Simulation summary

Within r2SCAN+rVV10, HfSSe [P3m1] is found to have a calculated minimum direct band gap of 1.905 eV.
Within HSEsol, Al2S3 [R-3c, rhombohedral] is found to have a calculated minimum direct band gap of 3.611 eV. Experiment gives Al2S3 (α, P61) a band gap of 4.1 eV (300 K).
NaZnHBr2 [Pmmm, orthorhombic] was studied in PBEsol+D3(BJ)+U, where its calculated minimum direct band gap equals 2.640 eV.
CsSnIBr2 perovskite [P4/mmm, tetragonal] (-2% [110] uniaxial strain) was studied in PBE, where its calculated minimum direct band gap equals 0.425 eV. Measurements on unstrained CsSnIBr2 (alloy, Pm-3m) find a band gap of 1.65 eV (optical absorption onset).
GeSi5N8 [R-3m, rhombohedral] (P = 6 GPa) was studied in rev-vdW-DF2, where its calculated minimum direct band gap equals 2.470 eV.
Within optB86b-vdW, GeSi5C6 [P3m1, trigonal] is found to have a calculated minimum direct band gap of 3.147 eV.
Within PBEsol, GaAlPAs [Pmm2, orthorhombic] (+1% equibiaxial strain in (001), other strain components zero) is found to have a calculated minimum direct band gap of 1.288 eV.
Within HSE06@PBE, BaCa2F6 [P-3m1] (+1.6% biaxial strain in the (0001) plane, other dimensions held) is found to have a calculated minimum direct band gap of 8.882 eV.
Cs2SnF6 [Fm-3m, cubic] was studied in PBEsol, where its calculated minimum direct band gap equals 5.718 eV.
GeSn5N8 [F-43m, cubic] was studied in HSE06@PBE, where its calculated minimum direct band gap equals 1.457 eV.
Within PW91, GeZnSi2O6 [R3, rhombohedral] is found to have a calculated minimum direct band gap of 3.391 eV.
GeHf3O8 [Immm, orthorhombic] was studied in HSE06, where its calculated minimum direct band gap equals 3.934 eV.